Computed values

Sr2Ag4ZnIn3 (space group P-4m2) by r2SCAN -> calculated bandgap energy 0.00 eV
NaInSn2Br6 (space group P1) by HSE06 -> calculated bandgap energy 3.15 eV
NdY2In3Se6 (space group C2/m) by r²SCAN+rVV10 (remark: 4f levels left out) -> calculated bandgap energy 0.79 eV
monoclinic YBiO4 (space group C2/c) by HSE06 -> calculated bandgap energy 2.23 eV
orthorhombic KCeAuSe3 (space group Cmcm) by HSE06 -> calculated bandgap energy 1.37 eV
trigonal Na2PdF6 (space group P321) by HSE06 -> calculated bandgap energy 4.61 eV
monoclinic Ti3Nb2In2 (space group C2/m) by r2SCAN -> calculated bandgap energy 0.00 eV
orthorhombic NiTiS2 (space group Pnma) by HSE06 -> calculated bandgap energy 0.31 eV
monoclinic InRuI6 (space group C2) by HSE06 -> calculated bandgap energy 1.36 eV
tetragonal Sr2Au4ZnSi3 (space group P-4m2) by r2SCAN -> calculated bandgap energy 0.00 eV
tetragonal Cs5HI4 (space group I4) by r²SCAN+rVV10 -> calculated bandgap energy 3.46 eV
rhombohedral EuZrSb2 (space group R-3m) by HSE06 -> calculated bandgap energy 0.00 eV
orthorhombic Y2PdTe3 (space group Pnma) by HSE06 -> calculated bandgap energy 0.64 eV
tetragonal BaCu2GeS4 (space group I-42m) by HSE06 -> calculated bandgap energy 1.94 eV; vs measured: BaCu2GeS4 (P3121): band gap = 2.47 eV (powder)
Cs3RbPo2 (space group P-4m2) by r²SCAN+rVV10 -> calculated bandgap energy 1.65 eV
orthorhombic Ga5Sn (space group Cmmm) by r2SCAN -> calculated bandgap energy 0.00 eV